| compound | space group | system | method | remark | result | experimental value |
|---|---|---|---|---|---|---|
| Si4TiW (1 1 0) surface | F222 | d_slab = 8.0 Å | PBE | - | vacuum work function 4.40 eV | - |
| ordered Ga0.4Al0.6Sb0.8As0.2 (11-20) surface | R3m | d_slab = 8.7 Å | PBEsol+D3(BJ) | doubtful: it includes the strain energy of another functional's geometry | surface energy γ 0.84 J/m2 | - |
| GaAl4PAs4 | R3m | - | r2SCANh+D4 | - | calculated largest Eg near the Fermi energy 2.102 eV; calculated ε(lowest unoccupied) − ε(highest occupied) 2.102 eV | - |
| rock-salt BaSe | Fm-3m | (001) surface, 6.7 Å film | PBE0@PBE | - | ionization potential 5.18 eV | BaSe (cubic, Fm-3m): ionisation energy 4.7 eV (298 K, photoelectric threshold) |
| ordered BeSe0.25S0.75 | P-43m | - | BLYP | - | volume per atom 15.7 A^3/atom | - |
| AlCoFeV (1 1 0) surface | F-43m | d_slab = 4.0 Å | LDA | - | magnetic moment per atom 0.00 μB per atom | - |
| C2HfSi (11-20) surface | R3m | d_slab = 6.6 Å | PBEsol | - | electron affinity (EA) 3.04 eV | - |
| Cd3SeTe2 | P3m1 | neutral Te vacancy (site 2 of 4), 36-atom cell, from the pure elements | r2SCAN | doubtful: it includes the strain energy of another functional's geometry | formation energy E_f 2.45 eV | - |
| sodium yttrium sulfide (11-20) surface | R-3m | d_slab = 7.9 Å | HSE06@PBE | - | electron affinity (EA) 2.09 eV | - |
| tungsten tetraboride | Immm | Mo_W, (001)-oriented, in-plane biaxial strain of +1.5%, 1 of 6 sites doped | PBE | doubtful: it includes the strain energy of another functional's geometry | substitution energy E_sub -0.26 eV | - |
| diamond cubic silicon | - | - | PBEsol | - | lattice parameter a 5.436 angstrom | a = 5.431 Å (diamond cubic, 300 K) |
| ordered W0.5Mo0.5Ge0.5Si1.5 | Amm2 | - | PET-MAD-S 1.6 (machine-learned potential) | - | K0 191 GPa | - |
| TaNb2HfC3 | R3m | (11-20) surface, 6.3 Å film | PBE | - | vacuum work function 3.62 eV | - |
| IrRu (11-20) surface | R-3m | d_slab = 5.4 Å | PBEsol | - | DOS within ~0.2 eV of EF 1.266 states/eV per atom | - |
| Co2Fe3 (0 1 0) surface | Fmmm | d_slab = 4.0 Å | PBEsol | - | vacuum work function 4.96 eV | - |
| rock-salt rubidium hydride | Fm-3m | - | PBEsol | - | volume per atom 26.0 A^3/atom | volume 27.50 Å³/atom (diffraction) |
| palladium selenite | P21/m | free-standing 2D crystal, layer count 1 | optB88-vdW | - | ionization potential 5.35 eV | - |
| Li7Sn2 (1 0 0) surface | Cmmm | d_slab = 9.7 Å | PBEsol | - | surface energy γ 0.60 J/m2 | - |
| IrNi3 (11-20) surface | R-3m | d_slab = 6.5 Å | PBE | - | magnetic moment per atom 0.57 μB per atom | - |
| cobalt (1 1 1) surface | Fm-3m | d_slab = 10.2 Å | LDA | - | DOS within ~0.2 eV of EF 1.214 states/eV per atom; spin polarization around the Fermi energy -72.64 %; largest local spin magnetic moment μ_spin 1.729 μ_B | - |
| Cl6NiRb2Zn | P-3m1 | - | optB88-vdW | - | K0 23 GPa | - |
| GaAlAsSb | Pmm2 | Se substituting for Sb, 12.5% Se | PBEsol | - | lattice parameter a 4.207 angstrom; unit cell dimension b 4.137 angstrom; lattice constant c 5.895 angstrom; average bond length at the dopant site (4 nearest neighbors) 2.576 angstrom; lattice volume change on a per-atom basis -0.560 % | - |
| Al2PAs | R-3m | (11-20) surface, 5.5 Å film | PBE | - | DOS within ~0.2 eV of EF 0.570 states/eV per atom | - |
| tungsten mononitride (10-10) surface | P63/mmc | d_slab = 7.3 Å | PBEsol | - | DOS within ~0.4 eV of EF 0.435 states/eV per atom | - |